{"formula": "Ge3Si6C", "sg": "Cm", "xc": "WC", "calculated energy band gap [eV]": 0.00}
{"formula": "lithium hexafluorosilicate (Li2SiF6)", "sg": "P-31m", "xc": "r2SCAN meta-GGA", "remark": "doubtful", "hole effective mass (harmonic mean over directions) [mₑ]": 6.600}
{"formula": "Cd4Te3O", "sg": "P-43m", "xc": "DFT (PBEsol)", "V/N [Å^3/atom]": 28.6}
{"formula": "ZrMn2O6", "sg": "P-31m", "case": "at 5 GPa", "xc": "DFT (PBEsol)", "remark": "not the ground state", "maximum atom-resolved spin moment [μB]": 2.473}
{"formula": "B27 titanium monosilicide", "case": "(001)-plane biaxial strain: -0.5%", "xc": "DFT (PBEsol)", "bulk resistivity at room temperature [μΩ-cm]": 19.2, "experimental value": "unstrained TiSi (Pnma): resistivity 60 μΩ cm (300 K)"}
{"formula": "orthorhombic perovskite potassium niobate", "case": "(001)-plane biaxial strain: +1.2%", "xc": "HSE06 hybrid DFT", "calculated energy band gap [eV]": 3.40}
{"formula": "ordered Na1.5Li0.5Te", "sg": "P-4m2", "xc": "BEEF-vdW", "Debye temperature from elastic constants [K]": 202.5}
{"formula": "LaTiNi2Ge2", "sg": "P-3m1", "xc": "HSE06 hybrid DFT", "electronic DOS in a window of about ±0.2 eV centered on the Fermi energy [states/eV per atom]": 0.412}
{"formula": "V2Au", "sg": "P-1", "xc": "HISS", "V/N [Å^3/atom]": 14.4}
{"formula": "KHCl2", "sg": "R-3m", "xc": "BEEF-vdW", "enthalpy of formation [eV/atom]": -1.31}
{"formula": "Ta2NbAu", "sg": "P4/mmm", "xc": "r2SCAN+SOC", "enthalpy of formation [eV/atom]": -0.08}
{"formula": "CaF2", "sg": "Fm-3m", "xc": "HSE06 hybrid DFT", "calculated minimum direct energy gap [eV]": 9.717, "experimental value": "smallest direct gap 12.1 eV (far-UV reflectance)"}
{"formula": "SrHfO3", "sg": "Cmcm", "case": "-2% biaxial strain in the (001) plane", "xc": "DFT (PBEsol)", "lowest zone-centre optic mode frequency (negative when imaginary) [cm⁻¹]": -76.82, "average ε∞": 4.496, "directionally averaged long-wavelength refractive index": 2.120}
{"formula": "Pb2HgSn3Se6", "sg": "C2/m", "xc": "r2SCAN meta-GGA", "density ρ [g/cm³]": 7.094, "unit cell dimension b [Å]": 4.334, "cell length c [Å]": 8.743, "β (conventional cell) [degrees]": 105.8, "average distance from the Hg site to its 6 nearest neighbors [Å]": 2.983}
{"formula": "titanium trialuminide (TiAl3)", "sg": "Pmmm", "xc": "r2SCAN meta-GGA", "density ρ [g/cm³]": 3.343, "mean nearest-neighbor separation [Å]": 2.720, "a [Å]": 2.958, "unit cell dimension b [Å]": 3.931, "average distance from the Ti site to its 12 nearest neighbors [Å]": 2.820, "experimental value": "TiAl3 (I4/mmm): density 3.4 g/cm³"}
{"formula": "Ga2GeSe", "sg": "I-42d", "case": "8 GPa", "xc": "HSE06 hybrid DFT", "volumetric strain [%]": -10.20}